{"formula": "Sr2Ca2Sb2O", "sg": "I4/mmm, No. 139", "xc": "r2SCAN with spin–orbit coupling", "valence-band spin splitting Δv [meV]": 0.00, "valence-band spin-splitting coefficient α [eV Å]": 0.00, "spin-splitting energy ΔE (CB) [meV]": 0.00, "conduction-band spin-splitting coefficient α [eV Å]": 0.00}
{"formula": "Sr2AgNpO6", "sg": "C2/m, No. 12", "xc": "r2SCAN meta-GGA", "mean Ag Bader volume [Å3]": 15.9, "mean Sr Bader volume [Å3]": 17.3, "mean Np Bader volume [Å3]": 13.9, "mean O Bader volume [Å3]": 14.4}
{"formula": "Ra3Fe2O8", "sg": "R-3m", "xc": "r2SCAN+U shifted to the HSE06 gap", "photon energy hν at the 10 per micron onset of direct absorption [eV]": 1.85, "ideal PCE at 0.5 μm absorber thickness (direct transitions only) [%]": 20.9}
{"formula": "Rb2NaZn2F7", "sg": "I4/mmm, No. 139", "xc": "HSE06 hybrid DFT", "theoretical bandgap [eV]": 6.4}
{"formula": "SnGeS2", "sg": "Pm, No. 6", "xc": "HSE06 hybrid DFT", "theoretical bandgap [eV]": 0.4}
{"formula": "PaU4O10", "sg": "I4/m, No. 87", "xc": "r2SCAN+U", "Pa-site μ_spin magnitude (incl. SOC) [μ_B]": 0.17, "U-site μ_spin magnitude (incl. SOC) [μ_B]": 1.76, "net spin magnetisation including spin-orbit coupling [μB per formula unit]": 8.53}
{"formula": "Th5AsS4", "sg": "Immm, No. 71", "xc": "r2SCAN meta-GGA", "DOS at the Fermi level [per eV per atom]": 0.62}
{"formula": "C8H12O2", "sg": "P21/c", "xc": "r2SCAN+rVV10", "volume [Å3/atom]": 7, "experiment": "volume 8.02 Å³/atom (223 K, diffraction)"}
{"formula": "ScMg2Cu", "sg": "I4/mmm", "xc": "r2SCAN meta-GGA", "elastic tensor component C11 [GPa]": 92.4, "elastic tensor component C12 [GPa]": 35.4, "elastic tensor component C13 [GPa]": 48.1, "elastic tensor component C33 [GPa]": 71.0, "elastic tensor component C44 [GPa]": 46.6, "elastic tensor component C66 [GPa]": 42.6}
{"formula": "AcHS", "sg": "P6_3/mmc, No. 194", "xc": "r2SCAN meta-GGA", "electron band mass [mₑ]": 0.42}
{"formula": "AgTe2S", "sg": "Cm, No. 8", "xc": "r2SCAN+rVV10", "absorptive part of the interband relative permittivity at 0.5 eV": 8.5, "absorptive part of the interband relative permittivity at 0.75 eV": 18, "absorptive part of the interband relative permittivity at 1 eV": 26, "absorptive part of the interband relative permittivity at 1.25 eV": 29, "absorptive part of the interband relative permittivity at 1.5 eV": 30, "absorptive part of the interband relative permittivity at 2 eV": 20}
{"formula": "RhZr3S6", "sg": "R-3, No. 148", "xc": "r2SCAN meta-GGA", "remark": "metallic, and in good metals electrons carry most of the heat", "bulk/shear modulus ratio": 1.56, "longitudinal sound velocity [km s⁻¹]": 5.36, "S-wave velocity VS [km s⁻¹]": 3.15, "average sound velocity [km s⁻¹]": 3.50, "Debye temperature θD [K]": 384, "amorphous limit of the lattice thermal conductivity [W/m·K]": 0.89}